{"compound": "MgZn2HgSSe3", "space_group": "Pm", "method": "DFT-HSE06", "remark": "doubtful: it includes the strain energy of another functional's geometry", "formation energy referenced to the Pm phases of Mg3HgSSe3 and Zn3HgSSe3 [meV atom⁻¹]": 1.671}
{"compound": "Ti2Mo3Si3", "space_group": "C2/c", "system": "hafnium incorporated on the titanium sublattice (HfTi), 1-in-8 replacement", "method": "r2SCAN+rVV10", "mean density of states in a window of roughly ±0.4 eV centred on E_F [states/eV per atom]": 0.579}
{"compound": "Sr2SnO4", "space_group": "Cmce", "system": "vanadium incorporated on the strontium sublattice, x_V = 8.33%", "method": "DFT-r2SCAN", "remark": "doubtful: two programs disagree under PBEsol", "largest local magnetic moment (spin contribution) [μB]": 2.193}
{"compound": "face-centered cubic Tm", "method": "DFT-PBEsol", "mean density of states in a window of roughly ±0.2 eV centred on E_F [states/eV per atom]": 10.21, "average electron speed at the Fermi level [10⁵ m/s]": 0.440, "spin polarization near the Fermi level [%]": -91.90, "largest local magnetic moment (spin contribution) [μB]": 1.121, "observed": "Tm (phase not stated): ordered moment 7 μB (for Tm, 4.2 K, 4 up 3 down antiphase structure, neutron diffraction)"}
{"compound": "UAu2Al2", "space_group": "Cmme", "system": "(110) surface, 4.3 Å film", "method": "PBEsol+SOC", "remark": "not the ground state", "E_surf [J m⁻²]": 1.42}
{"compound": "MgPb2SnS4", "space_group": "P-1", "system": "neutral native magnesium interstitial (Mg_i), 32-site supercell", "method": "MVS", "calculated largest energy gap near the Fermi level [eV]": 0.856, "calculated HOMO-LUMO gap [eV]": 0.000}
{"compound": "MnFeGa12", "space_group": "Amm2", "system": "neutral gallium monovacancy (VGa) (next to 2 Fe and 9 Ga), 28-site supercell", "method": "DFT-PBEsol", "mean density of states in a window of roughly ±0.4 eV centred on E_F [states/eV per atom]": 0.396}
{"compound": "Pt2AuAg8", "space_group": "C2/m", "system": "(100) surface, 14.0 Å film", "method": "DFT-HSE06", "work function Φ [eV]": 4.84}
{"compound": "WMo2SSe5", "space_group": "Cm", "method": "r2SCAN+D3(BJ)", "remark": "doubtful", "average electron effective mass [m_0]": 0.62}
{"compound": "CuIn2", "space_group": "I4_1/acd", "system": "neutral indium-on-copper antisite (InCu), 24-site supercell", "method": "DFT-r2SCAN", "average nearest-neighbor outward relaxation at the defect site [Å]": 0.149, "largest displacement of a host atom [Å]": 0.205}
{"compound": "Zn2Cr3O8(100) slab", "space_group": "C2/m", "system": "film 9.5 angstroms in thickness", "method": "DFT (LDA)", "magnetization M [μB per atom]": 0.46}
{"compound": "LiY3", "space_group": "P6_3/mmc", "method": "DFT-r2SCAN", "enthalpy of formation [eV/atom]": 0.20}
{"compound": "BaRhPtIn2", "space_group": "P4/nmm", "system": "neutral platinum monovacancy (VPt), 30-atom cell, μ_i = μ_i(pure element)", "method": "DFT-HSE06", "remark": "doubtful: it includes the strain energy of another functional's geometry", "E_f [eV]": 1.92}
{"compound": "LiTiNO", "space_group": "Pmmn", "system": "neutral titanium-on-lithium antisite (TiLi), 32-site supercell", "method": "DFT-PBEsol", "average nearest-neighbor outward relaxation at the defect site [Å]": -0.095, "largest displacement of a host atom [Å]": 0.127}
{"compound": "ZrTi2Se6", "space_group": "C2/m", "system": "free-standing 2D crystal, 2-layer stack", "method": "r2SCAN+D3(BJ)-ATM", "ionization potential (IP) [eV]": 5.49}
{"compound": "RuCoNi2(11-20) slab", "space_group": "P-6m2", "system": "film 5.1 angstroms in thickness", "method": "DFT-r2SCAN", "mean density of states in a window of roughly ±0.2 eV centred on E_F [states/eV per atom]": 1.054, "spin polarization near the Fermi level [%]": -44.40, "largest local magnetic moment (spin contribution) [μB]": 2.144}
{"compound": "AlB2-type MoB2", "system": "yttrium incorporated on the molybdenum sublattice (YMo), 1-in-8 replacement", "method": "DFT-HSE06", "remark": "doubtful: it includes the strain energy of another functional's geometry", "substitutional energy [eV]": -1.63}
{"compound": "ScZrNi2", "space_group": "Fm-3m", "system": "neutral zirconium-on-nickel antisite (ZrNi), 32-atom cell, μ_i = μ_i(pure element)", "method": "DFT-HSE06", "remark": "doubtful: it includes the strain energy of another functional's geometry", "E_f [eV]": 3.29}
{"compound": "Yb3AuIn3Ge2", "space_group": "P-62m", "system": "(10-10) surface, 12.6 Å film", "method": "DFT-r2SCAN", "E_surf [J m⁻²]": 0.87}
{"compound": "rocksalt PuSb(001) slab", "system": "film 6.2 angstroms in thickness", "method": "PBEsol+SOC", "mean density of states in a window of roughly ±0.2 eV centred on E_F [states/eV per atom]": 3.671, "largest local magnetic moment (spin contribution) [μB]": 4.716, "max. abs. orbital moment on a single atom [μB]": 2.994}
{"compound": "Sc6Ir5Pt", "space_group": "Cmmm", "method": "DFT-PBEsol", "softest optical mode frequency at q = 0 (negative if unstable) [cm-1]": 91.33}
{"compound": "Ga2Al2P3As(11-20) slab", "space_group": "P3m1", "system": "film 7.8 angstroms in thickness", "method": "DFT (LDA)", "remark": "doubtful: it includes the strain energy of another functional's geometry", "E_surf [J m⁻²]": 0.87}
{"compound": "YCoGe2", "space_group": "Cmcm", "system": "(100) surface, 4.1 Å film", "method": "DFT-PBEsol", "E_surf [J m⁻²]": 1.33}
{"compound": "LuPo", "space_group": "Fm-3m", "method": "DFT-r2SCAN", "mean atomic volume [Å3/atom]": 29.9, "observed": "volume 29.20 Å³/atom (diffraction)"}
{"compound": "CdHgZn2Te4", "space_group": "Cm", "system": "(010) surface, 11.1 Å film", "method": "DFT-HSE06", "ionization potential (IP) [eV]": 5.65}
{"compound": "Ta2TiSiC4(11-20) slab", "space_group": "P3m1", "system": "film 4.9 angstroms in thickness", "method": "r2SCAN+SOC", "EA [eV]": 4.02}
{"compound": "CoPdNi2(110) slab", "space_group": "P4/mmm", "system": "film 9.1 angstroms in thickness", "method": "PBEsol+SOC", "work function Φ [eV]": 4.96}
{"compound": "AgSn4Sb5", "space_group": "I4/mmm", "method": "PET-OMat-S (machine-learned potential)", "Voigt–Reuss–Hill shear modulus [GPa]": 22.01, "E_VRH [GPa]": 58.05, "elastic stiffness c11 [GPa]": 83.82, "elastic stiffness c12 [GPa]": 61.73, "elastic stiffness c13 [GPa]": 12.56, "elastic stiffness c33 [GPa]": 139.1}
{"compound": "Mo2PtPd6(001) slab", "space_group": "C2/m", "system": "film 11.6 angstroms in thickness", "method": "PET-OMat-S (machine-learned potential)", "E_surf [J m⁻²]": 2.21}
{"compound": "Cu2HfAs2", "space_group": "P-3m1", "system": "neutral lithium interstitial defect (Li_i), 30-atom cell, μ_i = μ_i(pure element)", "method": "DFT-PBEsol", "E_f [eV]": -0.46}
{"compound": "IrSbTe(001) slab", "space_group": "P2_13", "system": "film 9.6 angstroms in thickness", "method": "DFT-HSE06", "mean nearest-neighbour distance [Å]": 2.575, "slab thickness d between the centres of the outermost atoms [Å]": 7.958, "separation of the closest pair of atoms [Å]": 2.514}
{"compound": "Co2ZrSi2", "space_group": "I4/mmm", "system": "arsenic incorporated on the silicon sublattice (AsSi), 1-in-10 replacement", "method": "DFT (LDA)", "remark": "doubtful: it includes the strain energy of another functional's geometry", "substitutional energy [eV]": 0.72}